Calculated properties

When unstrained Nb (Im-3m) is measured, the volume is 18.56 Å³/atom (diffraction). PET-OMAD-S (machine-learned potential) gives omega-Nb [P6/mmm] (+1.5% uniaxial strain along [1-100]) an average volume per atom of 18.0 Å³ per atom.

GFN1-xTB (tight binding) gives tin silicide (SnSi5) [P3m1] a K_0 of 76 GPa.

r2SCAN+D3(BJ)-ATM predicts that beryllium zinc sulfide (Be3Zn2S5) [R3m] (remark: doubtful: it includes the strain energy of another functional's geometry) has a ΔH_f of -1.13 eV per atom.

Experiment gives unstrained NbCr2 (Fd-3m) a density of 7.7 g/cm³. DFT-r2SCAN predicts that cubic Laves phase NbCr2 (+1.2% uniaxial strain along [110]) has a crystal density of 7.890 g cm⁻³, a mean nearest-neighbour distance of 2.577 Å, a distance from chromium to the closest atom in its first coordination shell of 2.439 Å, a d_max from Cr to its first coordination shell of 2.474 Å and a ⟨ε_⊥⟩ of -0.441 %.